DFT results

Within PBEsol, the triclinic FNaO6Sr6(1-11) surface [No. 1] is found to have a surface energy of 0.7 J m-2.
Within r2SCAN+rVV10, tetragonal Ag2HgSnTe4 [No. 82] is found to have an average volume per atom of 33 Å³ per atom.
Within r²SCAN, tetragonal Cr2F13K3V2 [No. 139] is found to have an average volume per atom of 13 Å³ per atom.
Within r2SCAN+rVV10, a (010) slab of orthorhombic TlI3 (thallium triiodide) [No. 63] (against: TiO2) is found to have an ionisation potential from a semi-local functional of 6.25 eV and an electron affinity (semilocal DFT) of 5.35 eV.
Within r²SCAN, the orthorhombic FePRe(112) surface [No. 62] (no spin) is found to have a vacuum work function of 4.6 eV.
monoclinic Mg10Ni3O16 [No. 8] was studied in HSE06, where its theoretical minimum direct energy gap equals 2.06 eV, its density equals 3.93 g/cm3 and its formation energy with respect to competing phases equals 106 meV/atom.
Within HSE06, monoclinic ZnGeO3 (zinc metagermanate) [No. 15] is found to have a theoretical bandgap energy of 4.3 eV.
Within r²SCAN, the triclinic AlHf2MnNb5O24Sc3(010) surface [No. 2] (on: anion) is found to have a H adsorption energy at an anion site of -0.32 eV.
Within HSE06, Sr3Sc4O9 [R3] is found to have a theoretical minimum direct energy gap of 5.17 eV, a theoretical Eg^SOC of 5.13 eV, a density of 4.46 g/cm3 and a formation energy with respect to competing phases of 37 meV/atom.
Within r2SCAN+D4, rhombohedral Sb2S3 (antimony trisulfide) [No. 166] is found to have a density of 4.60 g/cm3 and a formation energy with respect to competing phases of 77 meV/atom. Experiment gives Sb2S3 (stibnite, Pnma) a density of 4.6276 g/cm³ (X-ray).
Within HSE06, tetragonal Ga4InSb5 [No. 82] is found to have a magnetic moment of 0.0 Bohr magnetons per atom.
trigonal Al2P2SZn [No. 156] was studied in HSE06 (remark: or more), where its HSE06 hole effective mass along the heaviest direction equals 50 mₑ.
cubic CuS8Sc5 [No. 216] was studied in r²SCAN, where its electronic part of the relative permittivity at the r²SCAN level equals 7.31.
A Cu substitutional on Zn in monoclinic AlN4VZn2 [No. 7] was studied in the study of a defect (r2SCAN, along one configuration coordinate), where its FWHM of the defect emission band at room temperature equals 0.35 eV and its HR factor of the defect equals 3.5.
Within PBEsol, orthorhombic Ba2PbO4 (barium orthoplumbate) [No. 55] is found to have a bulk modulus of 90 GPa.
Within r2SCAN+rVV10, orthorhombic Ba2C3 [No. 58] is found to have a density of 5.08 g/cm3 and a cohesive energy (E_coh) of 5.66 eV per atom.
Within r²SCAN, orthorhombic Ge2Lu6PdSi8 [No. 25] is found to have a density of 8.01 g/cm3, a formation energy with respect to competing phases of 28 meV/atom, a cohesive energy (E_coh) of 5.11 eV per atom and a D(EF) of 0.39 per eV per atom.
tetragonal CrLaO4Sr [No. 107] was studied in r2SCAN+U, where its density equals 6.11 g/cm3 and its formation energy with respect to competing phases equals -21 meV/atom.
Within r2SCAN+rVV10, monoclinic Ag8Hg3RhSe8Sn4Te8 [No. 5] is found to have a density of 6.45 g/cm3, a formation energy with respect to competing phases of 104 meV/atom, a cohesive energy (E_coh) of 2.95 eV per atom and a D(EF) of 0.10 per eV per atom.
Within r²SCAN, CuAlO2 [I-4m2] is found to have a magnetic moment of 0.0 Bohr magnetons per atom.
tetragonal Mn7MoSb4 [No. 99] was studied in r²SCAN (remark: the magnetic order is undecided), where its maximum local magnetic moment equals 4.20 μ_B, its μ_0M_s equals 0.03 T, its magnitude of the spin polarisation P at the Fermi energy equals 8 % and its energy gain of the FM state over the most stable alternative spin configuration equals -52 meV per magnetic atom.
The (02-21) surface of YO [R-3m] was studied in r2SCAN+rVV10, where its surface energy equals 1.2 J m-2.
Within r2SCAN+U, monoclinic Mn3O14P4Sr [No. 14] is found to have a theoretical bandgap energy of 4.1 eV.
Within r²SCAN, trigonal Au7Pd3 [No. 143] is found to have a ΔEf of -0.1 eV per atom.
the L12 Co3Ta(111) surface was studied in r²SCAN, where its vacuum work function equals 5.0 eV.
orthorhombic BaBiKPt [No. 40] was studied in HSEsol, where its average volume per atom equals 33 Å³ per atom.
tetragonal Mg3OSi [No. 127] was studied in HSE06, where its magnetic moment equals 0.0 Bohr magnetons per atom.
triclinic AgNa7O12Si4 [No. 1] was studied in r²SCAN, where its magnetic moment equals 0.0 Bohr magnetons per atom.
Ba3Mg4Ag2 [I4/mcm] was studied in r2SCAN+rVV10 (remark: the magnetic order is undecided), where its magnetic moment equals 0.1 Bohr magnetons per atom.
Within r2SCAN+rVV10, half-Heusler RhScTe is found to have a modulus of rigidity (G) of 53 GPa and a modulus of elasticity in tension of 140 GPa.
tetragonal Al7GeSr2 [No. 123] was studied in r²SCAN, where its modulus of rigidity (G) equals 22 GPa and its modulus of elasticity in tension equals 59 GPa.
Within HSE06, tetragonal yttrium oxyfluoride is found to have a theoretical bandgap energy of 6.6 eV. In the lab, YOF (R-3m) shows a band gap of 7.2 eV (powder).